DFT results

formula, symmetry, system, method, remark, result, experiment
sodium metasilicate (Na2SiO3), Cmc21, -, WC, -, volume per atom 12.9 A^3/atom, volume = 12.58 Å³/atom (diffraction)
Sn2PbBaO6, Amm2, "under biaxial strain of +1% in the (001) plane, other dimensions fixed", PBE+D3(BJ), -, conduction-band effective mass 0.23 m0, -
indium monosulfide (InS), P-6m2, -, PBE+D3(BJ), -, crystal density 4.651 g/cc; mean NN distance 2.534 Å; lattice constant a 3.882 Å; unit-cell edge length c 16.07 Å; minimum distance from In to any other atom 2.533 Å, InS (Pnnm): density = 5.18 g/cm³
Sc3Ga2N5, I4/mmm, +3% biaxial strain in the (100) plane, GGA-PBEsol, -, volume per atom 11.1 A^3/atom, -
TiGe2S2O4, P1, -, SevenNet-l3i5 (machine-learned potential), -, volume per atom 18.7 A^3/atom, -
BiFe2AlO6, R3, -, GGA-PBE, -, conduction-band effective mass 1.78 m0, -
CdMg3O4, C2/m, -, vdW-DF-C09, doubtful: it includes the strain energy of another functional's geometry, E_form -2.62 eV atom⁻¹, -
CrTiSr2O6, P4/mmm, -, PBE+U, -, volume per atom 11.9 A^3/atom, -
WNi2Ba3O9, P63/mmc, -, PBE+U, -, largest on-site spin moment 1.590 Bohr magnetons, -
In, P63/mmc, -, MACE-MPA-0 (machine-learned potential), -, energy difference ΔE with respect to the I-43m phase -10.11 meV atom⁻¹, -
Sn6C5Ge, P3m1, -, LDA, -, E_form 0.79 eV atom⁻¹, -
Sn4TiS8Se2, P3m1, -, r²SCAN, doubtful: it includes the strain energy of another functional's geometry, E_form -0.66 eV atom⁻¹, -
Ga8Te2Se5S, -, 2D sheet, PBE+rVV10L, -, calculated E_gap 1.73 eV, -
GaAlAsSb, R3m, +4.5% shear strain between [1-100] and [11-20], SevenNet-l3i5+D3(BJ) (machine-learned potential), -, strain energy 4.279 meV atom⁻¹; σ_shear 1.187 GPa, -
Ni3PdSi2, P-3m1, -, MACE-MPA-0 (machine-learned potential), -, volume per atom 11.8 A^3/atom, -
GaInSc2O6, P-6m2, -, GGA-PBEsol, without LO-TO splitting, highest-frequency Γ mode without LO–TO splitting 703 cm⁻¹, -